Zn3SiSe [P3m1], isolated sheet, thickness of 3 layers
functional: r2SCAN+D3(BJ)
avg. NN distance rNN: 2.435 angstrom
separation of the outermost nuclei along the surface normal: 17.86 angstrom
average interlayer distance d: 6.960 angstrom

HfSSe [P3m1], isolated sheet, 1L
functional: PBE0@PBE
E_vac − E_VBM: 6.54 eV

TiSe2 [C2/m]
functional: PBE+D3(BJ)
volume per atom: 20.5 Å³ per atom
lab value: TiSe2 (P-3m1): volume 21.80 Å³/atom (diffraction)

MoSSe [P63mc], sheet, 3 layers
functional: optB88-vdW
remark: doubtful
E_vac − E_CBM: 3.87 eV

B2 YAu
functional: r2SCAN
density of states within about 0.4 eV of the Fermi energy: 0.582 states/eV per atom

In5AlN6 [P3m1], neutral native N interstitial, simulation box of 36 atoms
functional: LAK
remark: doubtful: the moment doesn't fit the electron count, so bands are partly filled on this k-mesh
total spin magnetic moment of the cell: 1.125 Bohr magnetons
largest local magnetic moment (spin contribution): 0.436 Bohr magnetons

TaNbSe8 [P422], (100) slab, 17.7 Å slab
functional: PBEsol
avg. NN distance rNN: 2.570 angstrom
distance between the top and bottom atomic planes of the slab: 15.59 angstrom
smallest interatomic separation: 2.501 angstrom

cubic CsO4Cl [F-43m], (110) surface, 8.6 Å film
functional: PET-OMat-S (machine-learned potential)
remark: doubtful: the cell's symmetry or starting geometry may have kept it from a lower structure
surface energy per unit area: 0.14 J m-2

W2MoS3Se3 [Cm]
functional: PBE+D3(BJ)
unit cell dimension a: 12.60 angstrom
lattice parameter b: 3.220 angstrom
lattice constant c: 9.709 angstrom
crystal density: 7.886 g/cm³
avg. NN distance rNN: 2.444 angstrom
conventional unit-cell parameter β: 121.6 °

CrB-type CaSi
functional: PBEsol
density of states within about 0.2 eV of the Fermi energy: 0.464 states/eV per atom
⟨vF⟩: 3.732 10⁵ m/s

TiNbN2 [P-6m2]
functional: LDA
density of states within about 0.4 eV of the Fermi energy: 0.449 states/eV per atom

Fe2SSe [P2_1/m], isolated sheet, thickness of 2 layers
functional: rVV10
remark: doubtful
avg. NN distance rNN: 2.208 angstrom
separation of the outermost nuclei along the surface normal: 8.207 angstrom
average interlayer distance d: 5.344 angstrom

CuAu-ordered Ga2PAs [P-4m2], neutral P antisite on the Ga site, +1% biaxial strain in the (001) plane, 32-atom supercell
functional: HSE06@PBE
computed largest Eg near the Fermi energy: 0.527 eV
computed energy gap between occupied and unoccupied states: 0.527 eV
lab value: undoped Ga2PAs (alloy, F-43m): band gap 2.0 eV (300 K)

L10 MnGa [P4/mmm], (110) slab, 15.3 Å slab
functional: r2SCAN
density of states within about 0.2 eV of the Fermi energy: 0.521 states/eV per atom
spin polarization near EF: -26.72 %
largest local magnetic moment (spin contribution): 3.721 Bohr magnetons

Pb4HfSnSb2O13 [Cm]
functional: PBE
remark: doubtful: it includes the strain energy of another functional's geometry
E_f: -1.68 eV per atom

In2AlSb2As [P3m1], (11-20) slab, 11.1 Å slab
functional: PBEsol
E_vac − E_VBM: 4.80 eV

Mg4AlInB12 [Immm]
functional: PBEsol
mean separation ⟨d⟩ between indium and its 12 closest neighbors: 2.498 angstrom

Cd5S3Se2 [R3m], (11-20) slab, 6.3 Å slab
functional: PBE
remark: doubtful: it includes the strain energy of another functional's geometry
surface energy per unit area: 0.34 J m-2

Na6SiTe [P-6m2], (11-20) slab, 10.6 Å slab
functional: PET-OMat-S (machine-learned potential)
surface energy per unit area: 0.22 J m-2

BeF2 [P6_222], (10-11) slab, 13.3 Å slab
functional: SCAN
remark: doubtful: it includes the strain energy of another functional's geometry
surface energy per unit area: 0.72 J m-2

Cd3Zn3TeS2Se3 [P31m], neutral Cd monovacancy, simulation box of 36 atoms
functional: PBE0
remark: doubtful
total spin magnetic moment of the cell: 2 Bohr magnetons

Hf2TiVO8 [P1], neutral Hf monovacancy (site 1 of 2), simulation box of 36 atoms
functional: r2SCAN
computed largest Eg near the Fermi energy: 1.854 eV
computed energy gap between occupied and unoccupied states: 1.854 eV

NbWS2Se2 [P3m1], neutral S monovacancy (next to 3 W), 24-atom supercell, elemental reference states
functional: optB88-vdW
remark: doubtful: it includes the strain energy of another functional's geometry
energy of formation: 3.64 eV

IrCoCu2Al4 [Cmm2], substitutional Fe on the Cu site, 1 in every 8 substituted
functional: r2SCAN
remark: doubtful: it includes the strain energy of another functional's geometry
energy of substitution: 0.83 eV

TiVO4 [Pmn2_1]
functional: PBE
volume per atom: 16.6 Å³ per atom

MgPbSSe [R3m]
functional: PET-OMat-S (machine-learned potential)
K0: 56 GPa

Cu3TaTeSe3 [R3m]
functional: PBEsol
K0: 39 GPa

anosovite-type Ta3N5
functional: PBE
remark: doubtful: it includes the strain energy of another functional's geometry
E_f: -1.01 eV per atom
lab value: formation enthalpy -849.8 kJ/mol, or -1.101 eV/atom (powder, high-temperature oxide melt drop solution calorimetry)

MgO [Fm-3m], (001) surface, 8.5 Å film
functional: r2SCAN+rVV10
computed minimum direct energy gap: 4.106 eV
lab value: bulk MgO (rock salt, Fm-3m): band gap 7.83 eV

MnCo2ZnF8 [Pm]
functional: PBEsol
largest local magnetic moment (spin contribution): 4.488 Bohr magnetons

KLaTiO4 [P4/nmm], (100) surface, 9.5 Å film
functional: LDA
E_vac − E_VBM: 4.76 eV

CaLaAlO4 [I4mm], (100) slab, 5.6 Å slab
functional: r2SCAN
E_vac − E_VBM: 4.02 eV